rev-vdW-DF2 gives rhombohedral In4C2Sn (No. 160) (under biaxial strain of +4.5% in the (0001) plane) a DOS within ~0.2 eV of E_F of 0.360 states/eV per atom and an avg. in-plane stress (+ = tension) of 4.760 GPa.
PET-OMat-S (machine-learned potential) gives a free-standing 2D crystal of HfZrN2I2 (remark: without LO-TO splitting) a highest-frequency Γ mode without LO–TO splitting of 639 cm⁻¹.
PBEsol gives rhombohedral lutetium indium oxide (LuInO3) (No. 167) a m_h* (harmonic average over directions) of 0.701 mₑ.
PBEsol gives trigonal Hg2AsBr (No. 156) (at the lattice parameters of Cd2AsBr) (remark: without LO-TO splitting) a highest-frequency Γ mode without LO–TO splitting of 193 cm⁻¹.
When KLaTe2 (R-3m) is measured, a = 4.666 Å (single crystal, single-crystal X-ray diffraction). PBEsol predicts that rhombohedral potassium lanthanum telluride (KLaTe2) (No. 166) has an a-axis lattice constant of 4.644 angstrom, a cell parameter along the c axis of 24.20 angstrom, a calculated density of 4.774 g/cm³ and an average nearest-neighbor distance of 3.283 angstrom.
optB88-vdW gives rhombohedral SiGe (No. 160) a m_h* (harmonic average over directions) of 0.153 mₑ.
LDA gives cubic Te (No. 221) (starting from the Pmma phase) (remark: doubtful: it includes the strain energy of another functional's geometry) a ΔE relative to Pm-3m of -0.21 meV per atom.
PBE+D3 predicts that tetragonal thallium sodium silver oxide (TlNa2AgO2) (No. 107) (remark: without LO-TO splitting) has a highest-frequency Γ mode without LO–TO splitting of 503 cm⁻¹.
PBEsol gives orthorhombic hafnium titanium boride (Hf3TiB4) (No. 65) (P = 6 GPa) an a-axis lattice constant of 6.607 angstrom, a b of 9.357 angstrom, a cell parameter along the c axis of 3.318 angstrom, a calculated density of 10.14 g/cm³, an average nearest-neighbor distance of 2.307 angstrom and a distance from hafnium to the closest atom in its first coordination shell of 2.341 angstrom.
rev-vdW-DF2 gives tetragonal yttrium scandium indium nitride (Y2Sc2InN5) (No. 139) (under biaxial strain of -0.5% in the (001) plane) a theoretical smallest direct gap of 0.302 eV.
LDA gives Cd2MnTe3 (Cm) (+3% uniaxial strain along [010], other dimensions held) a magnetization M of 0.0 μB per atom.
Experimentally, unstrained GeBi2Te4 (R-3m) has a volume of 29.61 Å³/atom (diffraction). r²SCAN+rVV10 gives rhombohedral GeBi2Te4 (No. 160) (under biaxial strain of -3% in the (0001) plane) a V/N of 32 Å³/atom.
r²SCAN+rVV10 gives hexagonal tantalum vanadium carbide (Ta2VC3) (No. 174) (at the lattice parameters of Ta2VN3) a DOS within ~0.2 eV of E_F of 0.526 states/eV per atom.
SevenNet-l3i5+D3(BJ) (machine-learned potential) predicts that hexagonal MoSSe (No. 187) (-0.5% axial strain in the [0001] direction) has a V/N of 18 Å³/atom.
optB88-vdW gives WMoS3Se (P3m1) (+2% biaxial strain in the (0001) plane, other dimensions held) an electron effective mass m* of 0.43 mₑ.
HSE06 predicts that rhombohedral InBN2 (No. 160) has a theoretical electronic band gap of 1.9 eV.
PET-MAD-S 1.6 (machine-learned potential) gives K2Te (Fm-3m) (+1.8% shear strain between [001] and [110]) an E(ε) − E(0) of 0.253 meV per atom and a shear stress τ of 0.109 GPa.
PBEsol predicts that orthorhombic HfNiGeSi (No. 31) (under biaxial strain of +1.2% in the (010) plane) has a V/N of 15 Å³/atom.
PBEsol gives NaZnP (P4/nmm) (+3% uniaxial strain along [001]) (remark: without LO-TO splitting) a highest-frequency Γ mode without LO–TO splitting of 289 cm⁻¹.
PBEsol predicts that trigonal YbMn2SbBi (No. 156) (-0.8% axial strain in the [0001] direction) has a V/N of 24 Å³/atom.
PBE+D3(BJ) gives InSbSTe2 (R3m) (remark: doubtful) an average ε_∞ of 27.01 and a directionally averaged long-wavelength refractive index of 5.197.
PET-OMAD-S (machine-learned potential) gives orthorhombic SiGeC14 (No. 44) (under biaxial strain of -1.5% in the (001) plane) a V/N of 7 Å³/atom.
PBEsol gives ZrTa2Nb3N6 (C2/m) (at 12 GPa) a DOS within ~0.4 eV of E_F of 0.388 states/eV per atom.
PBEsol predicts that 2H-SiC (P63mc) (+1.6% biaxial strain in the (10-10) plane, other dimensions held) has an average nearest-neighbor distance of 1.898 angstrom, a distance from silicon to the closest atom in its first coordination shell of 1.898 angstrom and a maximum distance from Si to its first-shell neighbors of 1.927 angstrom.